Simulation summary

According to PBE, the strontium indium tantalum oxide Sr2InTaO6 in I4/m has a volume per atom of 14 Å³/atom. In the lab, Sr2InTaO6 (I4/m) shows a volume of 13.68 Å³/atom (diffraction).
At the r2SCAN level, Lu2MnPd2 intermetallic in P4/mbm shows a formation energy per atom of -0.7 eV per atom.
According to r2SCAN+D3, RbOH·H2O in Cm has a magnetic moment per atom of 0.0 μB per atom.
At the r2SCAN level, Mg2CdBi2 intermetallic in P-3m1 shows a crystallographic density Dx of 6.67 g/cc, an energy of cohesion of 1.96 eV per atom and a Fermi-level density of states of 0.177 per eV per atom.